Calculated properties

GdPd2P2 (space group I4/mmm); SevenNet-0 (machine-learned potential); mean atomic volume: 17.0 Å³/atom
hcp silver; PET-OMat-S (machine-learned potential); mean atomic volume: 17.9 Å³/atom; vs measured: volume 17.81 Å³/atom (diffraction)
rock-salt SnSe (space group Fm-3m); rev-vdW-DF2; mean atomic volume: 27.2 Å³/atom; vs measured: volume 27.27 Å³/atom (diffraction)
β-germanium telluride; GGA-PBE; mean atomic volume: 27.2 Å³/atom; vs measured: volume 27.27 Å³/atom (diffraction)
rhombohedral SnGe (space group R-3m); GGA-PBEsol; mean atomic volume: 28.5 Å³/atom
orthorhombic scandium tantalate (ScTaO₄) (space group Cmmm); SevenNet-0 (machine-learned potential); mean atomic volume: 12.2 Å³/atom
orthorhombic tridymite (silica) (space group C222₁); GGA-PBE; mean atomic volume: 15.7 Å³/atom; vs measured: volume 15.08 Å³/atom (diffraction)
rhombohedral MgZnSc₃AlO₈ (space group R3m); GGA-PBEsol; mean atomic volume: 11.3 Å³/atom
orthorhombic Si₃C (space group Pmn2₁); GGA-PBEsol; mean atomic volume: 14.7 Å³/atom
rhombohedral barium titanate; GGA-PBEsol; mean atomic volume: 12.9 Å³/atom; vs measured: volume 12.84 Å³/atom (diffraction)
Al2CTe (space group R3m); SevenNet-0 (machine-learned potential); mean atomic volume: 19.3 Å³/atom
HgCd2S2Se (space group P3m1); GGA-PBEsol; mean atomic volume: 26.0 Å³/atom
tetragonal TiTaRu₂ (space group P4/mmm); PET-MAD-S 1.6 (machine-learned potential); mean atomic volume: 15.3 Å³/atom
In3GaSb2P2 (space group Amm2); GGA-PBEsol; mean atomic volume: 28.3 Å³/atom
wurtzite indium nitride (space group P6₃mc); GGA-PBE; mean atomic volume: 16.1 Å³/atom; vs measured: volume 15.39 Å³/atom (diffraction)
hexagonal VSnH (space group P-6m2); AM05; mean atomic volume: 12.4 Å³/atom